DFT results

With HSE06 with independent particles, at long wavelengths, we obtain for In2TeS2 [I41md] a HSE06 independent-particle birefringence in the long-wavelength limit of 0.065 and a zero-frequency refractive index n(0) from HSE06 bands in the IPA of 2.37. Calculations on spinel CdCr2O4 [Fd-3m, no. 227] with HSE06 with independent particles, at long wavelengths yield a HSE06 independent-particle birefringence in the long-wavelength limit of 0.000 and a zero-frequency refractive index n(0) from HSE06 bands in the IPA of 2.04. Calculations on BaLaFeO4 [I4mm, no. 107] with HSE06 with independent particles, at long wavelengths yield a HSE06 independent-particle birefringence in the long-wavelength limit of 0.042 and a zero-frequency refractive index n(0) from HSE06 bands in the IPA of 2.07. Calculations on La2PtO4 [Cmce, no. 64] with HSE06 with independent particles, at long wavelengths yield a HSE06 independent-particle birefringence in the long-wavelength limit of 0.209 and a zero-frequency refractive index n(0) from HSE06 bands in the IPA of 2.25. With HSE06 with independent particles, at long wavelengths, we obtain for Ag2SnTe2S [Cmc2_1, no. 36] a HSE06 independent-particle birefringence in the long-wavelength limit of 0.085 and a zero-frequency refractive index n(0) from HSE06 bands in the IPA of 2.96. With HSE06 with independent particles, at long wavelengths, we obtain for MgGa2SnN4 [I-42m, no. 121] a HSE06 independent-particle birefringence in the long-wavelength limit of 0.010 and a zero-frequency refractive index n(0) from HSE06 bands in the IPA of 2.23. With HSE06 with independent particles, at long wavelengths, we obtain for Sc3AlO6 [R-3, no. 148] a HSE06 independent-particle birefringence in the long-wavelength limit of 0.007 and a zero-frequency refractive index n(0) from HSE06 bands in the IPA of 1.89. With HSE06 with independent particles, at long wavelengths, we obtain for Rb2KCrCl6 [Fm-3m, no. 225] a HSE06 independent-particle birefringence in the long-wavelength limit of 0.000 and a zero-frequency refractive index n(0) from HSE06 bands in the IPA of 1.65. Calculations on In2Te2Se [Cc, no. 9] with HSE06 with independent particles, at long wavelengths yield a HSE06 independent-particle birefringence in the long-wavelength limit of 0.025 and a zero-frequency refractive index n(0) from HSE06 bands in the IPA of 2.76. Calculations on β-NaGaO2 with HSE06 with independent particles, at long wavelengths yield a HSE06 independent-particle birefringence in the long-wavelength limit of 0.006 and a zero-frequency refractive index n(0) from HSE06 bands in the IPA of 1.63. With HSE06 with independent particles, at long wavelengths, we obtain for kyawthuite (BiSbO4) a HSE06 independent-particle birefringence in the long-wavelength limit of 0.068 and a zero-frequency refractive index n(0) from HSE06 bands in the IPA of 2.11. Calculations on Rb2KMoCl6 [Fm-3m, no. 225] with HSE06 with independent particles, at long wavelengths yield a HSE06 independent-particle birefringence in the long-wavelength limit of 0.001 and a zero-frequency refractive index n(0) from HSE06 bands in the IPA of 1.65. Calculations on Bi2TeO6 [Cmce, no. 64] with HSE06 with independent particles, at long wavelengths yield a HSE06 independent-particle birefringence in the long-wavelength limit of 0.059 and a zero-frequency refractive index n(0) from HSE06 bands in the IPA of 2.20. Calculations on ZnBe2Te3 [Cc] with HSE06 with independent particles, at long wavelengths yield a HSE06 independent-particle birefringence in the long-wavelength limit of 0.014 and a zero-frequency refractive index n(0) from HSE06 bands in the IPA of 2.60. With HSE06 with independent particles, at long wavelengths, we obtain for ScGa3N4 [Cm, no. 8] a HSE06 independent-particle birefringence in the long-wavelength limit of 0.021 and a zero-frequency refractive index n(0) from HSE06 bands in the IPA of 2.24. With HSE06 with independent particles, at long wavelengths, we obtain for Cs2MnF5 [P4/mmm] a HSE06 independent-particle birefringence in the long-wavelength limit of 0.034 and a zero-frequency refractive index n(0) from HSE06 bands in the IPA of 1.47. Calculations on Tl2PdF5 [P4/mmm, no. 123] with HSE06 with independent particles, at long wavelengths yield a HSE06 independent-particle birefringence in the long-wavelength limit of 0.254 and a zero-frequency refractive index n(0) from HSE06 bands in the IPA of 1.87. With HSE06 with independent particles, at long wavelengths, we obtain for Cs2KMoF6 [Fm-3m, no. 225] a HSE06 independent-particle birefringence in the long-wavelength limit of 0.000 and a zero-frequency refractive index n(0) from HSE06 bands in the IPA of 1.52. With HSE06 with independent particles, at long wavelengths, we obtain for Li3VSe4 [P-43m] a HSE06 independent-particle birefringence in the long-wavelength limit of 0.000 and a zero-frequency refractive index n(0) from HSE06 bands in the IPA of 2.13. With HSE06 with independent particles, at long wavelengths, we obtain for Ca2TmNbO6 [Imm2, no. 44] a HSE06 independent-particle birefringence in the long-wavelength limit of 0.016 and a zero-frequency refractive index n(0) from HSE06 bands in the IPA of 1.92. With HSE06 with independent particles, at long wavelengths, we obtain for Ga3AlSe4 [P6_3mc, no. 186] a HSE06 independent-particle birefringence in the long-wavelength limit of 0.087 and a zero-frequency refractive index n(0) from HSE06 bands in the IPA of 2.56. Calculations on manganochromite (MnCr2O4) with HSE06 with independent particles, at long wavelengths yield a HSE06 independent-particle birefringence in the long-wavelength limit of 0.000 and a zero-frequency refractive index n(0) from HSE06 bands in the IPA of 2.04. Calculations on Cu2SiTe2Se [Cmc21] with HSE06 with independent particles, at long wavelengths yield a HSE06 independent-particle birefringence in the long-wavelength limit of 0.205 and a zero-frequency refractive index n(0) from HSE06 bands in the IPA of 3.07. Calculations on MgZn2Se3 [Cc, no. 9] with HSE06 with independent particles, at long wavelengths yield a HSE06 independent-particle birefringence in the long-wavelength limit of 0.005 and a zero-frequency refractive index n(0) from HSE06 bands in the IPA of 2.28. Calculations on Cs2CrO4 [Pnma, no. 62] with HSE06 with independent particles, at long wavelengths yield a HSE06 independent-particle birefringence in the long-wavelength limit of 0.009 and a zero-frequency refractive index n(0) from HSE06 bands in the IPA of 1.81. Experimentally, it has a refractive index of 1.753 (powder, at 589 nm, middle principal value, grain immersion in white light). Calculations on Rb2MnF5 [P4/mmm, no. 123] with HSE06 with independent particles, at long wavelengths yield a HSE06 independent-particle birefringence in the long-wavelength limit of 0.039 and a zero-frequency refractive index n(0) from HSE06 bands in the IPA of 1.43.